PBEsol gives In$_3$P$_2$Sb (I$\bar{4}$m2) (at p = 2 GPa) (remark: without LO-TO splitting) a maximum zone-center phonon frequency (no LO-TO splitting) of 311 cm^-1. As measured, In3P2Sb (alloy, F-43m) has a highest zone-centre phonon of 295 cm⁻¹ (film, room-temperature Raman scattering).